First-principles data

Q: What does HSEsol give for Y2Ag2Te (space group #187) (remark: without LO-TO splitting)?
A: The top optical phonon is 218 cm-1.

Task: estimate the GGA-PBEsol result for MgZn5SSe5 (space group Pm).
Answer: energy of formation -0.78 eV/atom

Q: What does MACE-MPA-0 (machine-learned potential) give for Rh3Sn (space group Pm-3m)?
A: The energy of formation is -0.28 eV/atom.

Q: What does GGA-PBEsol give for AgAuGa2Te4 (space group #1) (remark: doubtful: the gap is so narrow that the bands may be crossed or inverted)?
A: The calculated band gap is 0.04 eV.

Task: estimate the r²SCAN result for stannite Cu2HgSnSe4 (space group #121).
Answer: lowest optical phonon at the zone centre (negative if imaginary) 35.98 cm⁻¹

Q: What does DFT-LDA give for Ga4NAs2Sb (space group #82)?
A: The energy of formation is -0.23 eV/atom.

Task: estimate the GGA-PBEsol result for Mg4YSc3Ir2 (space group #38) (-2.25% biaxial strain parallel to (010)).
Answer: density of states within about 0.2 eV of the Fermi level 0.537 states/eV per atom, energy relative to the unstrained cell 5.044 meV/atom and mean in-plane stress, positive in tension -1.898 GPa

Q: What does vdW-DF2 give for CsRbAg2S2 (space group #99)?
A: The volume is 30.0 Å³/atom.

Task: estimate the GGA-PBEsol result for VNbCN (space group R-3m).
Answer: density of states within about 0.2 eV of the Fermi level 0.446 states/eV per atom, shear modulus (Hill average) 173.5 GPa, Young's modulus (Hill average) 439.7 GPa, elastic constant C11 553.0 GPa, elastic constant C12 192.4 GPa and elastic constant C13 202.9 GPa

Task: estimate the r²SCAN result for GdCuMnGe2 (space group #119) (-2.4% biaxial strain parallel to (100)).
Answer: volume 17.1 Å³/atom

Q: What does GGA-PBEsol give for Ga3AlN4 (space group #6)?
A: The calculated band gap is 2.36 eV.
As measured, Ga3AlN4 (alloy, P63mc) has a band gap of 3.95 eV (film, 106 nm, 300 K, spectroscopic ellipsometry).

Q: What does HSE give for TiGe (space group #62)?
A: The density of states within about 0.2 eV of the Fermi level is 0.199 states/eV per atom.